DFT results

Task: estimate the HSE result for RbTlMn2Br8 in P-3.
Answer: computed Eg 1.68 eV

Task: estimate the HSE result for Cs2Tm2HfS6 in C2/m (remark: 4f levels left out).
Answer: computed Eg 2.90 eV

Q: What does HSE give for BaPdV2O8 in P-3?
A: The computed Eg is 3.34 eV.

Task: estimate the HSE result for tetragonal K₃Mn₂Br₂F₅ in I4/mmm, No. 139.
Answer: computed Eg 5.22 eV

Task: estimate the HSE result for C9H9NO3 in P-1.
Answer: computed Eg 2.50 eV

Task: estimate the HSE result for monoclinic AgCo(SO₄)₂ in C2/m, No. 12.
Answer: computed Eg 0.86 eV

Q: What does HSE give for orthorhombic Li₄TaN₃ in Ibca, No. 73?
A: The computed Eg is 3.82 eV.

Task: estimate the HSE result for Ge(SO4)2 in C2/m.
Answer: computed Eg 5.74 eV

Task: estimate the HSE result for monoclinic K₃Tl₄I₈ in C2/m, No. 12.
Answer: computed Eg 0.26 eV

Task: estimate the HSE result for BaSrBiSbO6 in F-43m.
Answer: computed Eg 2.75 eV

Task: estimate the HSE result for rhombohedral Rb₃LiPa₃S₈ in R-3m, No. 166.
Answer: computed Eg 1.78 eV

Q: What does HSE give for monoclinic Tm(NO₃)₃ (thulium trinitrate) in P2₁/c, No. 14 (remark: 4f levels left out)?
A: The computed Eg is 5.35 eV.

Q: What does HSE give for triclinic C₈H₂₄AsInSi₂ in P-1, No. 2?
A: The computed Eg is 4.76 eV.

Q: What does HSE give for tetragonal Ba₂AgAu₄Sb₃ in P-4m2, No. 115?
A: The computed Eg is 0.00 eV.

Task: estimate the HSE result for CdTiTeO6 in P-31c.
Answer: computed Eg 3.96 eV

Task: estimate the HSE result for cubic promethia (remark: 4f levels left out).
Answer: computed Eg 5.19 eV

Q: What does r²SCAN give for ErNiGe3 in Cmmm (remark: 4f levels left out)?
A: The computed Eg is 0.00 eV.

Q: What does HSE give for monoclinic Ni₃Sn(PO₄)₄ in Pm, No. 6?
A: The computed Eg is 0.69 eV.

Q: What does HSE give for SrGa2Te4 in I422?
A: The computed Eg is 0.91 eV.
In experiments on SrGa2Te4 (I4/mcm), the band gap is 0.93 eV (powder, 295 K, diffuse reflectance).

Q: What does HSE give for monoclinic CrTe₃ (chromium tritelluride) in P2₁/c, No. 14?
A: The computed Eg is 0.87 eV.
As measured, CrTe3 (P21/c) has a band gap of 0.9 eV (monolayer, film, approximate, MBE-grown).

Task: estimate the r²SCAN result for monoclinic Bi₄MgO₉ in P2/c, No. 13.
Answer: computed Eg 1.59 eV

Task: estimate the r²SCAN result for orthorhombic Y₃Zn₉Al₂ in Immm, No. 71.
Answer: computed Eg 0.00 eV

Q: What does HSE give for AgAuTe2S2 in P2/c?
A: The computed Eg is 0.12 eV.

Task: estimate the r²SCAN result for hexagonal HfMn₃B₂ in P6/mmm, No. 191.
Answer: computed Eg 0.00 eV

Q: What does HSE give for tetragonal Ba₅Fe₃F₁₉ in I4/m, No. 87?
A: The computed Eg is 4.71 eV.

Task: estimate the HSE result for Rb2Ga2O(BO3)2 in P21/c.
Answer: computed Eg 5.62 eV

Q: What does HSE give for orthorhombic Ag₂V₃SbS₆ in Amm2, No. 38?
A: The computed Eg is 0.00 eV.

Q: What does HSE give for MnGe3Cl8 in P1?
A: The computed Eg is 3.86 eV.

Q: What does HSE give for orthorhombic C₁₅H₆CuN₇S in Pmn2₁, No. 31?
A: The computed Eg is 1.79 eV.

Task: estimate the HSE result for monoclinic C₈H₇BrClNO in P2₁/c, No. 14.
Answer: computed Eg 4.40 eV

Q: What does HSE give for tetragonal Ag₂MnAsSe₄ in I-4, No. 82?
A: The computed Eg is 0.00 eV.

Task: estimate the HSE result for orthorhombic SrLaAl₃O₇ in Cmm2, No. 35.
Answer: computed Eg 6.10 eV